Computed values

- Pt2Bi3Sb (0001) surface in R-3, film thickness 7.9 Å: PBE E_vac − E_F 4.08 eV
- PdNiSi2 (0 1 0) surface in P2_1/m, film thickness 6.8 Å: PBEsol E_vac − E_F 4.77 eV
- HfZr in P-6m2, (11-20) surface, 6.3 Å film: PBEsol E_vac − E_F 3.17 eV
- PtPdSi2 in Pmn21, (100) surface, 5.3 Å film: r2SCAN E_vac − E_F 4.74 eV
- SnSiS2TeSe, sheet: vdW-DF-C09 (remark: doubtful) E_vac − E_F 4.85 eV
- MnP-type PdSi in Pnma, (010) surface, 6.9 Å film: PBE E_vac − E_F 4.61 eV
- Pd4S in P-421c, (001) surface, 8.3 Å film: r2SCAN E_vac − E_F 4.70 eV
- L12 TiPt3 in Pm-3m, (111) surface, 4.5 Å film: PBEsol E_vac − E_F 5.44 eV; vs lab value: work function 5.02 eV (single crystal, (111) face, ultraviolet photoelectron spectroscopy)
- GeSi2C2Sn (0 1 0) surface in Cm, film thickness 5.2 Å: PBE E_vac − E_F 4.83 eV
- AlCu in R-3m, (11-20) surface, 5.6 Å film: PBE E_vac − E_F 4.01 eV
- Cs in P63/mmc, (0001) surface, 8.8 Å film: LDA E_vac − E_F 2.25 eV; vs lab value: Cs (Im-3m): work function 1.95 eV (approximate value)
- SbGaSe2Te in R3m, sheet, 2 layers: PBE+D3(BJ) (remark: doubtful) E_vac − E_F 4.14 eV
- Hf2ZrC3 (0 0 1) surface in Immm, film thickness 9.8 Å: r2SCAN E_vac − E_F 3.44 eV
- BaSrSi4 in I-4m2, (100) surface, 4.5 Å film: WC (remark: doubtful) E_vac − E_F 1.90 eV
- HfPtGe2 in Pmn21, (100) surface, 5.8 Å film: rev-vdW-DF2 E_vac − E_F 4.57 eV
- InGa2Al3Te6, Zn substituting for Ga in a sheet, 1 in 6: PBE (remark: doubtful) E_vac − E_F 4.83 eV
- CoCuSbAs (11-20) surface in P3m1, film thickness 7.6 Å: PBE E_vac − E_F 4.42 eV
- Ga2CO in P3m1, (11-20) surface, 6.7 Å film: PBE E_vac − E_F 5.16 eV
- fct PtFe (1 1 0) surface, film thickness 3.8 Å: PBEsol E_vac − E_F 5.10 eV
- FeB-type zirconium monogermanide (1 0 0) surface, film thickness 10.5 Å: LDA E_vac − E_F 3.06 eV
- BeGePAs in R3m, (11-20) surface, 9.4 Å film: PBEsol E_vac − E_F 5.01 eV
- nickel germanide, thin (100)-oriented layer, roughly 8 angstroms thick: LDA E_vac − E_F 4.87 eV
- iron palladium (10-10) surface in P6_3/mmc, film thickness 6.9 Å: PBEsol E_vac − E_F 4.90 eV
- CoNiSi2 (1 0 0) surface in Pmn2_1, film thickness 9.4 Å: LDA E_vac − E_F 4.76 eV